{"compound": "TaIr3", "space_group": "Pmmn", "method": "r2SCAN", "N(E) within ~0.4 eV of EF [states/eV per atom]": 0.580, "Hill-averaged shear modulus GH [GPa]": 190.9, "E_VRH [GPa]": 483.4, "highest zone-center phonon frequency of the computed cell [cm⁻¹]": 194.6, "νH": 0.266, "polycrystalline P-wave velocity [km s⁻¹]": 5.338}
{"compound": "In2CuSn", "space_group": "Fm-3m", "system": "at 4 gigapascals", "method": "r2SCAN", "a-axis length [angstrom]": 6.996, "mass density [g/cm³]": 7.990, "mean nearest-neighbour distance [angstrom]": 3.029, "mean distance between the indium site and the 8 closest atoms [angstrom]": 3.029}
{"compound": "C3H20N4O10", "space_group": "Fmm2", "system": "at 3 gigapascals", "experimental value": "C3H20N4O10 (Fmm2) at ambient pressure: volume = 8.10 Å³/atom (diffraction)", "method": "rVV10", "average volume per atom [Å3/atom]": 7.4}
{"compound": "Zn2Sn2BiAsSb2", "space_group": "P1", "system": "+2.4% uniaxial strain parallel to [001]", "method": "PBEsol", "a-axis length [angstrom]": 6.156, "lattice parameter b [angstrom]": 6.208, "lattice constant c [angstrom]": 7.816, "mass density [g/cm³]": 6.104, "mean nearest-neighbour distance [angstrom]": 2.586, "shortest bond length from Sn to its first coordination sphere [angstrom]": 2.670}
{"compound": "InCdGaF6", "space_group": "P312", "method": "SOGGA11-X", "calculated smallest valence-to-conduction band gap at the same k-point [eV]": 5.395, "median optical transition energy [eV]": 10.96}
{"compound": "Ta3Rh", "space_group": "Cmcm", "method": "PBEsol", "average volume per atom [Å3/atom]": 16.5}
{"compound": "Pt3Al", "space_group": "Cmmm", "method": "LDA", "average volume per atom [Å3/atom]": 14.4}
{"compound": "Ag2Ni5", "space_group": "I4/mmm", "method": "r2SCAN", "magnetic moment per atom [μB/atom]": 0.50}
{"compound": "SrB2PbSe6", "space_group": "R-3", "method": "MACE-MPA-0 (machine-learned potential)", "Hill-averaged shear modulus GH [GPa]": 5.71, "E_VRH [GPa]": 16.05, "stiffness matrix element C11 [GPa]": 39.87, "stiffness matrix element C12 [GPa]": 24.82, "stiffness matrix element C13 [GPa]": 23.48, "stiffness matrix element C33 [GPa]": 34.35}
{"compound": "CN", "space_group": "P63mc", "method": "LDA", "remark": "doubtful: it includes the strain energy of another functional's geometry", "energy difference ΔE with respect to the Pnnm phase [meV atom⁻¹]": 1592}
{"compound": "ordered CsAl0.5Ga0.5C2O6", "space_group": "P-1", "system": "+2% uniaxial strain parallel to [100]", "method": "PET-OMat-S (machine-learned potential)", "average volume per atom [Å3/atom]": 14.0}
{"compound": "Co2Ag3Al2", "space_group": "C2/m", "method": "EAM (force field)", "remark": "doubtful: it relaxed to a cell whose proportions differ from the given one's by over 8%", "average volume per atom [Å3/atom]": 15.2}